MoWTaSi6 (Fmm2, #42)
functional: r2SCAN+SOC
volume: 13.7 Å^3/atom

TaIr2In (Fm-3m)
functional: MACE-MPA-0 (machine-learned potential)
volume: 16.6 Å^3/atom

Zr2N (P4_2/mnm, #136)
functional: MS-PBEl
volume: 16.2 Å^3/atom

2H-SiC, (11-20) in-plane biaxial strain of -0.75%
functional: PBEsol
volume: 10.3 Å^3/atom
expt.: unstrained SiC (P63mc): volume = 10.34 Å³/atom (diffraction)

CuBaP (I4_1md, #109)
functional: r2SCAN
volume: 23.2 Å^3/atom

RuLaNAs (P4/nmm, #129)
functional: r2SCAN
volume: 17.3 Å^3/atom

TiHfN2S (I4mm, #107), (001) in-plane biaxial strain of -0.5%
functional: LDA
volume: 17.5 Å^3/atom

β-Sn (I4_1/amd, #141), (110) in-plane biaxial strain of +1%
functional: GFN1-xTB (tight binding)
volume: 22.5 Å^3/atom
expt.: unstrained Sn (I41/amd): volume = 27.05 Å³/atom (diffraction)

Ti4Si3GeTe4 (I-42m, #121)
functional: vdW-DF3-opt2
remark: doubtful: it relaxed to a cell whose proportions differ from the given one's by over 8%
volume: 20.0 Å^3/atom

AuLiH2 (R-3m, #166)
functional: optB88-vdW
volume: 10.7 Å^3/atom

Zn3RuFe2 (P4/mmm, #123)
functional: HSEsol
remark: doubtful: the cell isn't fully relaxed
volume: 13.2 Å^3/atom

BiSnIn2Cu (P3m1, #156)
functional: HISS
volume: 25.6 Å^3/atom

CuSc2Mg2 (I4/mmm, #139), [100] axis strained uniaxially by -0.5%
functional: HSE06
volume: 20.9 Å^3/atom

Fr6H2BrCl3 (Cm, #8), (100) in-plane biaxial strain of -3%
functional: HISS
volume: 41.4 Å^3/atom

In3AuBa2 (Cm, #8), at 4 GPa
functional: PBEsol
volume: 27.2 Å^3/atom

SnIn (P4/mmm, #123), at 3 GPa
functional: optB88-vdW
volume: 27.3 Å^3/atom

Rb4I3BrF4 (Amm2, #38)
functional: HSE06
volume: 30.6 Å^3/atom

GaTi3 (I4/mmm, #139)
functional: r2SCAN+D3(BJ)-ATM
volume: 16.0 Å^3/atom
expt.: GaTi3 (P63/mmc): volume = 16.54 Å³/atom (diffraction)

Al4Ga2N5P (P3m1, #156), (11-20) in-plane biaxial strain of +1.5%
functional: HSE06
volume: 12.3 Å^3/atom

AlB2N3 (I-4m2), at 3 GPa
functional: r2SCAN
volume: 7.2 Å^3/atom

NiTaGe (Pnma, #62)
functional: r2SCAN
volume: 14.0 Å^3/atom

Li2GeS3 (Imm2, #44)
functional: BLYP
volume: 21.6 Å^3/atom

GaAgP2Se5S (P1, #1)
functional: PET-OMat-S+D3(BJ) (machine-learned potential)
volume: 22.8 Å^3/atom

Zn2Mg3S3Se2 (Cm, #8)
functional: PBEsol
volume: 22.4 Å^3/atom